Calculated properties

Compound  Space group  System  Theory  Remark  Result  observed
trigonal La₂Au₆Al  P3̄m1  +0.8% [0001] uniaxial strain  MACE-MPA-0 (machine-learned potential)  -  strain energy per atom 0.187 meV per atom; uniaxial stress (tension positive) 0.331 GPa  -
trigonal AlAsSiS  P3m1  -  optB88-vdW  doubtful: it includes the strain energy of another functional's geometry  enthalpy of formation -0.62 eV per atom  -
half-Heusler MgCuSb  F-43m  +1.5% biaxial strain in the (001) plane  LDA  -  average volume per atom 19.5 Å^3/atom  unstrained MgCuSb (F-43m): volume 19.55 Å³/atom (diffraction)
orthorhombic Sc₂GaSb  Cmcm  ε = -3.6% along [001], all other strain components zero  r2SCAN  doubtful: the k-mesh, or the interpolation on it, may be too coarse  d_min(Sc–first shell) 2.842 angstrom  -
orthorhombic VW₃S₄Se₄  Imm2  -  rVV10  -  average DOS within approximately ±0.4 eV of the Fermi level 0.326 states/eV per atom  -
rhombohedral PbZrN₂  R3̄m  -  M08-HX  -  theoretical band-gap energy 2.83 eV  -
PtIn2  I4/mcm  on the lattice of RhIn2  r2SCAN  -  average DOS within approximately ±0.4 eV of the Fermi level 0.426 states/eV per atom  -
orthorhombic Bi₂O₂S  Pnnm  -  r2SCAN  -  CBM effective mass 0.22 m_e  -